Calculated properties

compound	space group	system	experiment	method	remark	result
α-zinc pyrovanadate	-	-	-	DD-RSH-CAM with spin-orbit coupling	-	calculated excess of the least direct gap over the band gap by DD-RSH-CAM 0.11 eV
InAl3As4	P-43m	-	-	DFT (r2SCAN)	-	volume 24.1 Å³/atom
S4 Sn1 Sr2	Ama2, orthorhombic	-	-	DFT (r2SCAN)	-	net magnetic moment 0.00 μB/atom
bismuth orthoarsenate	I4_1/a, tetragonal	-	-	AFQMC on cohesion (against r²SCAN)	-	correction by AFQMC to the cohesive energy 0.09 eV per atom
GdNi2	Fd-3m	-	-	DFT (r2SCAN)	-	density 10.00 g/cm³; energy above competing phases -3 meV/atom; cohesive energy 4.78 eV/atom; states at Fermi level 0.38 per eV per atom
Al3 Zr2	Fdd2, orthorhombic	-	-	DFT (r2SCAN)	-	volume 18.6 Å³/atom
Pd15 Sn4 V1	P4/mmm, tetragonal	-	-	DFT (r2SCAN)	-	bulk modulus 169 GPa
Ni1 O4 Os1	Cmmm, orthorhombic	-	-	DFT (r2SCAN)	-	net magnetic moment 0.16 μB/atom
α-strontium metasilicate	-	-	SrSiO3 (Pm-3m): bulk modulus 211 GPa (diamond-anvil cell P-V data)	DFT (r2SCAN)	-	bulk modulus 80 GPa
β-sodium tetrathiophosphate	-	-	Na3PS4 (P-421c): band gap 4.05 eV (powder, UV-vis diffuse reflectance)	hybrid DFT (HSE06)	-	calculated band gap 3.33 eV
rock-salt ytterbium monoarsenide	-	-	-	DFT (r2SCAN)	-	net magnetic moment 0.00 μB/atom
wurtzite-derived Mg2SbN3	-	-	-	r²SCANh	-	calculated band gap 2.71 eV
V6GeP	Pm-3	-	-	DFT (r2SCAN)	-	shear modulus 108 GPa; Young's modulus 277 GPa
Al4SiC4	Pnma	(011) surface	-	r²SCAN+rVV10	-	surface energy 2.09 J/m2
Cs1 Cu1 Gd2 Te4	C2/m, monoclinic	(100) facet	-	DFT (r2SCAN)	-	surface energy 0.37 J/m2
Zr6Co16Si7	Fm-3m	-	-	DFT (r2SCAN)	-	largest atomic moment 1.22 μB; magnetisation 0.00 T; size of the spin polarisation at Fermi level 0.00 %; lead of parallel spins over the best other order -30 meV per magnetic atom
CaTi2O4-type triiron tetraoxide	-	-	-	PBEsol+DMFT at 600 K, paramagnetic	-	largest instantaneous local moment along one axis by DMFT 4.75 μB; paramagnet's largest lasting local moment along one axis by DMFT 4.73 μB
Ga2 O7 Si2	C2/c, monoclinic	-	-	G0W0 with the Bethe-Salpeter equation (from r²SCAN)	-	calculated optical gap by G0W0 and the Bethe-Salpeter equation 6.71 eV; energy of the lowest direct exciton by G0W0 and the Bethe-Salpeter equation 6.71 eV; calculated binding energy of the exciton that the optical gap counts 0.59 eV
Ni2 Y3 Zn9	Immm, orthorhombic	-	-	DFT (r2SCAN)	-	shear modulus 34 GPa; Young's modulus 90 GPa
Mg5 S1 Se4	R-3m, rhombohedral	-	-	DFT (r2SCAN)	-	volume 19.9 Å³/atom
Ba1 P2 Si1	C2/c, monoclinic	-	-	hybrid DFT (HSE06)	-	volume 24.7 Å³/atom
Hf1 O6 Pb2 Ti1	I4mm, tetragonal	(001) facet	-	DFT (r2SCAN)	-	surface energy 0.85 J/m2
GaCrTeO6	P42nm	-	-	r²SCAN+U	-	calculated least direct gap 2.44 eV
Ir1 Si1 Tb1	Pnma, orthorhombic	-	-	DFT (r2SCAN)	4f levels left out	calculated band gap 0.00 eV
C2 N2 S2 Se1	Pnma, orthorhombic	-	-	r²SCAN+rVV10	-	formation energy 0.42 eV/atom
Zr6MnBi2	P-62m	-	-	DFT (r2SCAN)	-	density 8.30 g/cm³; energy above competing phases -25 meV/atom; cohesive energy 5.00 eV/atom; states at Fermi level 0.55 per eV per atom
potassium pentafluoroantimonate	Cmcm, orthorhombic	-	-	hybrid DFT (HSE06)	-	calculated least direct gap 6.23 eV
Sc2 Th1	R-3m, rhombohedral	(10-11) facet	-	DFT (r2SCAN)	-	work function 3.43 eV
Be1 Ge2 N4 Zn1	Pmn2_1, orthorhombic	-	-	DFT (r2SCAN)	-	calculated least direct gap 2.87 eV
C1 Sb1 Ti3	Cmcm, orthorhombic	-	-	DFT (r2SCAN)	-	net magnetic moment 0.00 μB/atom
Gd3 O3 Sb1	C2/m, monoclinic	-	-	DFT (r2SCAN)	-	shear modulus 45 GPa; Young's modulus 118 GPa
scheelite-type barium molybdate(VI)	-	-	formation enthalpy -370 kcal/mol (298 K)	the RPA on formation and cohesion (on r²SCAN's orbitals)	-	cohesive energy by the RPA 5.64 eV per atom; formation energy by the RPA -2.65 eV per atom